DFT results

As measured, unstrained TaNO (C2/m) has a smallest direct gap of 2.59 eV (powder, optical).
Q: What does HSE06 give for anatase-type TaNO (+1.5% (001) biaxial strain)?
A: The computed lowest direct band-gap energy E_dir is 2.927 eV.

Q: What does r2SCAN give for Rh2ZnAl (Fm-3m)?
A: The volume per atom is 13.2 Å^3/atom.

Q: What does PET-OMAD-S (machine-learned potential) give for YTaAs (I4/mmm) ((001) in-plane biaxial strain of +2.25%, no out-of-plane cell relaxation)?
A: The lowest zone-centre optic mode frequency (negative when imaginary) is 106.0 1/cm.

Task: estimate the r2SCAN-L result for Na2AlGaTe4 (I-42m).
Answer: formation energy -0.74 eV atom⁻¹

Q: What does r2SCAN give for MgPd2 (Fd-3m)?
A: The ħω_p (directional average) is 6.283 eV and the product of resistivity and electron mean free path, averaged over directions is 8.540 10⁻¹⁶ Ω m².

Task: estimate the LDA result for Cd2SnGeP4 (I-4).
Answer: volume per atom 23.2 Å^3/atom

Task: estimate the MACE-MPA-0 (machine-learned potential) result for Ba4N2HI (R-3m) (remark: without LO-TO splitting).
Answer: highest phonon wavenumber at q = 0 (without LO–TO splitting) 585 1/cm

Task: estimate the SCAN result for hexagonal La2O3 (P-3m1) (+3.6% shear strain between [1-100] and [0001]).
Answer: elastic strain energy 4.178 meV per atom and τ 2.329 GPa

Q: What does PET-OMAD-S (machine-learned potential) give for Mg4ZnAl (I422)?
A: The single-crystal elastic constant C44 is 21.23 GPa, the isotropic Poisson ratio (VRH) is 0.327, the longitudinal acoustic velocity (polycrystalline average) is 5.164 km s⁻¹, the isotropic aggregate V_S is 2.617 km s⁻¹ and the θ_D from elastic constants is 320.6 K.

Q: What does PBEsol give for InAlB2P4 (Pmm2) (remark: doubtful)?
A: The harmonic average of the effective mass of holes over crystal directions is 0.390 mₑ.

Task: estimate the r2SCAN result for Pd5Sn7 (I4mm) (-4.5% [100] uniaxial strain).
Answer: density of states N(E) averaged over approximately E_F ± 0.4 eV 0.344 states/eV per atom, elastic strain energy 13.36 meV per atom and uniaxial stress (+ tensile, − compressive) -4.551 GPa

Task: estimate the LDA result for FeRh2Sn (I4/mmm) (remark: not the ground state).
Answer: density of states N(E) averaged over approximately E_F ± 0.4 eV 1.300 states/eV per atom and largest single-site spin moment (m_max) 2.922 μB